When Na₅CuO₄ in #12 is calculated with evGW@r²SCAN, the calculated direct band gap is 3.900 eV.
We ran rVV10 on ordered SiS₀.₅Te₁.₅ in #8 (remark: doubtful: the gap is so narrow that the bands may be inverted) and found that its m_e* is 0.46 m_e.
We ran r²SCAN+D3(BJ)-ATM on Al₄N₃P in #215 and found that its formation energy per atom is -1.12 eV/atom.
When Ti₃Ru₄Cu in #166 (fixed Ti₃Ru₄Al cell) is calculated with DFT (r2SCAN), the density of states within about 0.2 eV of the Fermi energy is 0.651 states/eV per atom.
We ran PBEsol+DMFT on NbRuFe₄ in #216 and found that its maximum long-time d-shell magnetic moment in the paramagnetic phase is 1.301 μ_B, its largest unscreened (instantaneous) d-shell local moment is 2.170 μ_B and its mass enhancement factor is 2.864.
We ran HISS on KAgC2 in P4/mmm (remark: without LO-TO splitting) and found that its highest Γ-point phonon frequency is 2111 cm^-1. Experiment gives KAgC2 (P4/mmm) a highest zone-centre phonon of 1963 cm⁻¹ (Raman).
We ran DFT (r2SCAN) on GaTaO₄ (gallium orthotantalate) in #12 (fixed InTaO₄ cell) and found that its calculated direct band gap is 4.386 eV.
We ran PBEsol+D3(BJ) on Au₂ZnSiSe₄ in #82 and found that its formation energy per atom is -0.16 eV/atom.
We ran DFT (LDA) on CdPd2Cu in Fm-3m and found that its density of states within about 0.2 eV of the Fermi energy is 0.235 states/eV per atom and its Fermi-surface average of v_F is 8.150 10⁵ m/s.
When MgHgZn2Te4 in R3m is calculated with DFT (LDA), the atomic volume is 30.3 Å^3/atom.
We ran SevenNet-l3i5 (machine-learned potential) on HfZr₂C₃ in #156 ((0001) plane strained biaxially by +1.6%, remaining dimensions unchanged) and found that its strain energy per atom is 8.576 meV per atom and its mean in-plane normal stress in the tension-positive convention is 5.105 GPa.
When V3Co6Zn2Ga in Immm is calculated with PBEsol+DMFT, the calculated bandgap energy is 0.00 eV.
When δ-AuSn in #194 (-0.5% strain applied along the [112̄0] axis) is calculated with DFT (r2SCAN), the density of states within about 0.2 eV of the Fermi energy is 0.310 states/eV per atom, the Fermi-surface average of v_F is 11.88 10⁵ m/s, the directionally averaged bare plasma frequency is 7.396 eV and the mean ρ_0 × λ over crystal directions is 11.27 10⁻¹⁶ Ω m².
When CdHg₄Se₃Te₂ in #44 is calculated with DFT (LDA) (remark: doubtful: it includes the strain energy of another functional's geometry), the formation energy per atom is -0.20 eV/atom.
We ran MACE-MPA-0 (machine-learned potential) on CrIr₅ in #65 and found that its Hill-averaged shear modulus G_H is 219.5 GPa, its Hill-averaged Young's modulus is 551.9 GPa, its VRH Poisson's ratio is 0.257, its longitudinal acoustic velocity (polycrystalline average) is 5.820 km/s, its polycrystalline transverse sound velocity is 3.329 km/s and its Debye temperature Θ_D from the average sound velocity is 455.2 K.
We ran DFT-PBEsol on BeHg₃S₄ in #121 (+1% (001) biaxial strain) and found that its lowest optical phonon frequency at Γ (imaginary shown as negative) is 31.01 cm^-1.
When ordered AlSe₀.₅S₀.₅ in #160 (fixed In₂SeS cell) is calculated with hybrid DFT (HSE06), the calculated direct band gap is 0.907 eV.
We ran GFN1-xTB (tight binding) on NbWS₄ in #38 (remark: doubtful: it relaxed to a cell whose proportions differ from the given one's by over 8%) and found that its atomic volume is 16.5 Å^3/atom.
When ordered Ba₀.₈Sr₀.₂O in #87 is calculated with AK13, the direction-averaged optical dielectric constant is 3.647, the static refractive index n(0) averaged over directions is 1.910 and the double refraction (n_e − n_o) is 0.004.
We ran LAK on SrCaPtCu in #216 (fixed SrCaPtAu cell) and found that its density of states within about 0.2 eV of the Fermi energy is 0.528 states/eV per atom and its Fermi-surface average of v_F is 6.003 10⁵ m/s.
We ran DFT-PBEsol on La2PdZnAs2O2 in P-4m2 and found that its bulk elastic modulus is 84 GPa.
We ran hybrid DFT (HSE06) on Sr₂Ta₂O₇ (strontium pyrotantalate) in #12 and found that its average distance between Ta and its 4 nearest neighbours is 1.879 angstrom.
We ran r²SCAN+D3(BJ)-ATM on SrAu₂O₂ in #141 and found that its direction-averaged optical dielectric constant is 6.222 and its static refractive index n(0) averaged over directions is 2.494.
We ran DFT-PBEsol on NbPt₂ in #227 and found that its formation energy per atom is -0.30 eV/atom.
We ran rVV10 on GdFClI in #160 and found that its bulk elastic modulus is 33 GPa.
We ran HISS on SnPAsO₆ in #149 and found that its bulk elastic modulus is 156 GPa.
We ran PET-OMat-S (machine-learned potential) on ZrV₃C₄ in #47 and found that its formation energy per atom is -0.47 eV/atom.
We ran DFT (r2SCAN) on AgPdH₃ in #194 (fixed KPdH₃ cell) and found that its lowest optical phonon frequency at Γ (imaginary shown as negative) is -434.1 cm^-1.
We ran hybrid DFT (HSE06) on Cu₂HgSnSe₃Te in #8 (-1% (010) biaxial strain) and found that its atomic volume is 25.9 Å^3/atom.
When Ti₂Al in #194 is calculated with DFT (r2SCAN), the ab-plane electron-phonon resistivity at 300 K is 68.85 uOhm cm, the 300 K lattice-scattering resistivity along c is 41.03 uOhm cm, the electron-phonon coupling parameter is 0.471 and the electron mean free path (EMFP) at 300 K is 2.513 nm.
When HfCuCd in #129 is calculated with DFT (r2SCAN), the density of states within about 0.2 eV of the Fermi energy is 0.730 states/eV per atom, the directionally averaged bare plasma frequency is 3.873 eV, the in-plane Drude plasma frequency is 4.170 eV, the c-axis Drude plasma frequency is 3.198 eV, the mean ρ_0 × λ over crystal directions is 13.09 10⁻¹⁶ Ω m² and the ab-plane ρ × λ is 11.19 10⁻¹⁶ Ω m².
When BaCdPt₂In in #22 is calculated with DFT (r2SCAN) (remark: without LO-TO splitting), the highest Γ-point phonon frequency is 143 cm^-1.